Calculated properties

HSE predicts that SrEuMgWO6 (No. 216) has a calculated smallest direct gap of 1.69 eV.

r2SCAN+rVV10 predicts that Rb2(OH)Br (No. 11) has a calculated smallest direct gap of 4.05 eV.

HSE gives Na2(NH3)H2 (No. 8) a calculated smallest direct gap of 4.83 eV and a calculated band gap including spin-orbit coupling of 4.25 eV.

r2SCAN+rVV10 predicts that PbPdCl4 (No. 119) has a calculated smallest direct gap of 1.67 eV and a calculated band gap including spin-orbit coupling of 1.40 eV.

HSE predicts that HgMo(SO4)2 (No. 148) has a calculated smallest direct gap of 1.25 eV.

GW (G0W0@r2SCAN) gives orthorhombic CrVO4 a calculated smallest direct gap of 3.36 eV, a calculated band gap including spin-orbit coupling of 3.19 eV, a QP weight at the VBM of 0.69 and a spectral weight of the quasiparticle peak at the CBM of 0.71. When CrVO4 (Cmcm) is measured, the optical gap is 2.62 eV (from a Tauc plot for direct transitions, at room temperature, by optical absorption, on a pressed polycrystalline pellet).

HSE gives Li4PbO4 (No. 63) a calculated smallest direct gap of 3.00 eV, a calculated band gap including spin-orbit coupling of 3.02 eV and a calculated direct band gap with SOC of 3.02 eV.

HSE predicts that LaCoB3O7 (Cmme) has a calculated smallest direct gap of 4.17 eV.

HSE gives Sr2BiIrO6 (No. 14) a calculated smallest direct gap of 1.03 eV.

GW (G0W0@r2SCAN) gives TeO2 (No. 15) a calculated smallest direct gap of 5.30 eV, a QP weight at the VBM of 0.78, a spectral weight of the quasiparticle peak at the CBM of 0.82, a calculated band gap including spin-orbit coupling of 4.23 eV and a calculated direct band gap with SOC of 5.26 eV. Measurements on TeO2 (P41212) find an optical gap of 3.5 eV. Measurements on TeO2 (alpha-TeO2 (paratellurite), P41212) find a smallest direct gap of 3.79 eV (powder, diffuse reflectance spectroscopy).

HSE predicts that KGdCdTe3 (Cmcm) has a calculated smallest direct gap of 2.26 eV and a calculated band gap including spin-orbit coupling of 1.82 eV.

r2SCAN+rVV10 predicts that Sr3AsI3 (No. 11) has a calculated smallest direct gap of 1.97 eV and a calculated band gap including spin-orbit coupling of 1.94 eV.